Simulation summary

| compound | symmetry | case | method | cell volume per atom [Å³/atom] | lab value |
|---|---|---|---|---|---|
| Zr3TiS8 | No. 166 | - | WC | 21.7 | - |
| AgNi5 | No. 47 | - | EAM (force field) | 12.3 | - |
| Ge | P43212 | -1.5% biaxial strain in the (001) plane | GFN1-xTB (tight binding) | 22.0 | unstrained Ge (P43212): volume 20.45 Å³/atom (diffraction) |
| NaAlSe2 | No. 5 | - | LDA | 34.6 | NaAlSe2 (C2/c): volume 24.88 Å³/atom (diffraction) |
| hafnium oxide (HfO2) | No. 29 | biaxially strained by +2% in the (100) plane | PET-OMAD-S (machine-learned potential) | 11.2 | unstrained HfO2 (P21/c): volume 11.53 Å³/atom (diffraction) |
| V3Mo5 | No. 123 | biaxially strained by -1% in the (001) plane | PBEsol | 14.2 | - |
| Ti2V2CN3 | No. 65 | - | optPBE-vdW | 9.4 | - |
| LuScSe2 | No. 123 | - | LDA | 20.0 | - |
| BaPd2Au | No. 166 | - | BEEF-vdW | 25.8 | - |
| Sr2Ca2Ru4SiGe3 | No. 107 | biaxially strained by +2.4% in the (001) plane | r²SCAN+SOC | 22.2 | - |
| lanthanum trialuminide (LaAl3) | No. 221 | - | PET-OMat-S (machine-learned potential) | 22.0 | - |
| CdZn4Se5 | R3m | - | r²SCAN+SOC | 23.9 | - |
| RuIr3 | No. 47 | - | vdW-DF2 | 15.6 | - |
| KLaSn2O6 | Imm2 | - | PBEsol+U | 13.3 | - |
| Sc4In3N7 | No. 160 | - | PBEsol | 11.7 | - |
| Ba2Ca2SiGeTe8 | No. 6 | - | MACE-MPA-0 (machine-learned potential) | 36.0 | - |